DFT results

BaSrGe (space group F-43m); PET-OMat-S (machine-learned potential); volume 41.0 Å³/atom
CdZn3SeTe3 (space group R3m); HISS; volume 28.4 Å³/atom
RbCl2F (space group P4/mmm), +1% axial strain in the [100] direction; vdW-DF-C09; volume 25.9 Å³/atom
SnPbCd2SeTe3 (space group Pm); LDA; volume 32.2 Å³/atom
Sn2SeS (space group Pmc21); rVV10; volume 27.4 Å³/atom
LiAuAt2 (space group P3m1); PET-MAD-S 1.6 (machine-learned potential); volume 37.5 Å³/atom
BaPdO3 (space group P63mc); vdW-DF-C09; volume 14.5 Å³/atom
platinum disulfide (PtS2) (space group C2/m); BEEF-vdW (remark: doubtful: it relaxed to a cell whose proportions differ from the given one's by over 8%); volume 21.8 Å³/atom [experiment: PtS2 (P-3m1): volume 18.26 Å³/atom (diffraction)]
MgZnS2 (space group P3m1), +1% axial strain in the [1-100] direction; GGA-PBEsol; volume 20.9 Å³/atom
Ta4AuSiC2 (space group P-6m2); r2SCAN+SOC; volume 14.2 Å³/atom
distrontium cuprate (Sr2CuO3) (space group Immm), +2% axial strain in the [001] direction; r2SCAN+rVV10; volume 14.4 Å³/atom [experiment: unstrained Sr2CuO3 (Immm): volume 14.54 Å³/atom (diffraction)]
In2Ga4NP4As (space group P1), -0.5% (100) biaxial strain; HSE; volume 20.4 Å³/atom
Ba2Ge3Si (space group P-6m2); r²SCAN; volume 27.7 Å³/atom
PtCu3 (space group Cmmm); r²SCAN; volume 12.6 Å³/atom
CuAl3 (space group Pmmn); GGA-PBEsol; volume 14.7 Å³/atom
Rb2NaKH4 (space group Cmmm); rev-vdW-DF2; volume 22.0 Å³/atom